Computed values

beta-HgS (space group F-43m) was studied in GGA-PBEsol, where its volume equals 25.3 Å³ per atom. In the lab, HgS (F-43m) shows a volume of 25.05 Å³/atom (diffraction).
AuCu3-type ScIn3 (space group Pm-3m) was studied in GGA-PBEsol, where its volume equals 22.1 Å³ per atom. In experiments on it, the volume is 22.18 Å³/atom (diffraction).
Within GGA-PBEsol, NaAs2 (space group Fd-3m) is found to have a volume of 21.2 Å³ per atom.
Within PBE+D3, BiSb3SeTe5 (space group Cm) (-4.5% biaxial strain in the (100) plane) is found to have a volume of 31.4 Å³ per atom.
Within GGA-PBE, MgGeN₂ (space group #156) ([0001] axis strained uniaxially by +1.6%) is found to have a volume of 12.5 Å³ per atom.
Li3CuNi3O8 (space group R-3m) was studied in PET-OMat-S (machine-learned potential), where its volume equals 9.4 Å³ per atom.
Within PBE+D3(BJ), Ga₃AsSb₂ (space group #44) ((001)-plane biaxial strain: +2.4%) is found to have a volume of 27.9 Å³ per atom.
ZrNb3Mo2N6 (space group P3m1) (+2.4% biaxial strain in the (0001) plane) was studied in PET-OMAD-S (machine-learned potential), where its volume equals 10.9 Å³ per atom.